Calculated properties

According to Stillinger-Weber (force field), Cd2ZnHgSSe3 [Pm] has a volume of 26 Å³ per atom.

At the HSE06 level, a sheet of Pd2TeSe3 (remark: doubtful: the step to a band edge, which was taken from another method's bands, may not hold here) shows an ionization potential of 5.8 eV.

Experimentally, SiO2 (P42/mnm) has an optical gap of 8.75 eV (single crystal, 290 K, optical absorption threshold). At the HSE06@PBE level, stishovite (SiO2) [P42/mnm] shows a calculated smallest direct gap of 7.170 eV.

According to r2SCAN, a Nb-for-Sn substitution (site 2 of 2) in HgZn<sub>2</sub>Sn<sub>3</sub>P<sub>6</sub> [P-4m2] (1/6 substitution) (remark: doubtful: the moment doesn't fit the electron count, so bands are partly filled on this k-mesh) has a net spin moment of the cell of 0.778 μB and a largest spin moment on one atom of 0.587 μB.

At the PBE level, the (0001) surface of corundum-type indium oxide (film thickness 9.8 Å) shows a mean distance to the nearest neighbour of 2.103 Å, a distance between the film's outermost nuclei of 7.573 Å and a shortest distance between two atoms of 2.011 Å.

At the PBE level, the (10-10) surface of breithauptite (NiSb) [P63/mmc] (6.9 Å film) shows a surface energy of 0.8 J/m².

At the PBE level, a neutral O interstitial defect in ruthenium (Ru) [Fm-3m] (27-atom supercell, elemental reference states) shows a defect formation energy of 0.9 eV.

At the PBEsol level, a neutral Ge-on-Si antisite (site 3 of 3) in ordered SnGe<sub>0.5</sub>Si<sub>1.5</sub>N<sub>4</sub> [Pm] (28-atom supercell, elemental reference states) shows a defect formation energy of 2.2 eV.

According to PBE+D3(BJ), a two-dimensional crystal of BiSb<sub>3</sub>Te<sub>6</sub> [Cm] (2-layer-thick film) has an electron affinity of 4.3 eV.

Experimentally, C (Fd-3m) has a = 3.57 Å (diamond, experimental reference value). At the PBE level, carbon (C) [Fd-3m] shows a lattice constant a of 3.573 Å.

According to TPSS, ordered Sc<sub>0.75</sub>Al<sub>0.125</sub>In<sub>0.125</sub>N [P2] (remark: doubtful: it includes the strain energy of another functional's geometry) has an energy of mixing from Sc3InN4 and Sc3AlN4 in the P2/c structure of 14.83 meV/atom.

At the PBEsol level, the (10-10) surface of wurtzite Si<sub>0.5</sub>Ge<sub>0.5</sub> (hydrogen-terminated film, 6.8 Å thick) shows an electron affinity of 3.6 eV.